First-principles data

According to PET-OMat-S (machine-learned potential), PdTe (Fm3̄m) has a V/N of 21.9 Å3/atom. As measured, PdTe (P63/mmc) has a volume of 21.17 Å³/atom (diffraction). At the PET-OMat-S (machine-learned potential) level, KTl2TaSe4 (I-42m) shows a V/N of 33.3 Å3/atom.